Calculated properties

Formula & Symmetry & Case & Theory & Remark & Calculated energy band gap [eV] & measured \\
\hline
In$_{2}$GaAs$_{2}$Sb & P-3m1 & - & PBEsol+D3 & - & 0.0 & - \\
LiK$_{2}$BiBr$_{6}$ & R-3 & on the lattice of LiK2BiCl6 & DFT-PBEsol & - & 3.2 & - \\
ZrPtGe & F-43m & at 3 GPa & DFT-HSE06 & - & 1.6 & - \\
Rb$_{2}$HOBr & P2$_{1}$/m & +1% uniaxial strain along [001], other dimensions held & rev-vdW-DF2 & - & 3.3 & - \\
scandium arsenate & P2/c & - & DFT-HSE06 & - & 4.6 & - \\
β-calcium nitride & - & - & optB88-vdW & - & 0.9 & Ca3N2 (α, anti-bixbyite, Ia-3): band gap 1.55 eV \\
chalcopyrite Ga$_{0.5}$Al$_{0.5}$N & - & -2.25% biaxial strain in the (001) plane & DFT-HSE06 & - & 4.4 & - \\
Ba2LaRuO6 & R-3 & - & PBEsol+DMFT & not the ground state & 1.4 & - \\
cadmium gallate & P-42m & +1.2% biaxial strain in the (001) plane & mBEEF & - & 2.0 & unstrained CdGa2O4 (Fd-3m): band gap 3.5 eV (powder, diffuse reflectance) \\
BaP & P-62m & - & HSE03+SOC & - & 1.1 & - \\
ordered Cd$_{0.25}$Hg$_{0.25}$Zn$_{0.5}$Se & I-4 & - & DD-RSH-CAM & - & 1.7 & - \\
In$_{3}$Ga$_{2}$AlP$_{6}$ & P-4m2 & on the lattice of In3Ga2AlAs6 & TPSS & - & 0.7 & - \\